Calculated properties

monoclinic In2Ge2O7 by PBEsol => average volume per atom 13.0 Å^3/atom [measured: volume 12.54 Å³/atom (diffraction)]
WSSe, atomically thin sheet, uniaxial strain of +1% in the sheet plane, transverse to the shortest primitive vector by GFN1-xTB (tight binding) => average electron effective mass 0.44 mₑ
PbSrHf2O6 (Amm2, orthorhombic) by r2SCAN => ΔEf -3.19 eV per atom
wurtzite InN (P6_3mc, hexagonal), (10-10)-plane biaxial strain: +1.5% by PET-OMat-S (machine-learned potential) => strain-induced change in total energy 4.613 meV/atom, mean in-plane stress (negative in compression) 3.050 GPa
Sn5Si7 (Cm) by GFN1-xTB (tight binding) => average volume per atom 25.9 Å^3/atom
Fe (Fm-3m, cubic) by r²SCAN+rVV10 (remark: doubtful) => average volume per atom 9.9 Å^3/atom [measured: volume 11.58 Å³/atom (diffraction)]
LuSi2NbO8 (I-4m2, tetragonal), (100)-plane biaxial strain: +3.6%, cell clamped out of plane by MACE-MPA-0 (machine-learned potential) => strain-induced change in total energy 42.98 meV/atom, mean in-plane stress (negative in compression) 15.62 GPa
PtReS4 (P2/m, monoclinic), constrained to the PtReSe4 lattice by rev-vdW-DF2 => average distance from each atom to its closest neighbor 2.427 Å, ⟨dNN⟩ (S site, 3-fold coordination) 2.446 Å
Sc3GaP4 (Cm, monoclinic) by PBEsol => ΔEf -0.74 eV per atom
GaInNSb (R3m) by LDA (remark: doubtful) => mean carrier speed at the Fermi energy 11.11 10⁵ m/s
InGaAl2Sb4 (P3m1, trigonal), (0001)-plane biaxial strain: -2% by PET-MAD-S 1.6 (machine-learned potential) => lowest ω_opt(Γ) (< 0 if imaginary) 31.32 cm-1
SiO2 (P6_222, hexagonal), (0001)-plane biaxial strain: +3% by PET-OMat-S (machine-learned potential) => average volume per atom 14.3 Å^3/atom [measured: unstrained SiO2 (P6222): volume 13.23 Å³/atom (diffraction)]